DFT results

Compound & Symmetry & Method & Cell volume per atom [A^3/atom] & experiment \\
\hline
Tl$_2$TiBr$_6$ & P2$_1$/c & r2SCAN+rVV10 & 29.9 & - \\
Sr2GeF8 & C2/m & DFT (r2SCAN) & 14.8 & - \\
C9H10ClFO2S & P-1 & r2SCAN+rVV10 & 10.1 & volume = 10.88 Å³/atom (298 K, diffraction) \\
MgGa$_2$Al$_3$ & C2/m & DFT (r2SCAN) & 17.4 & - \\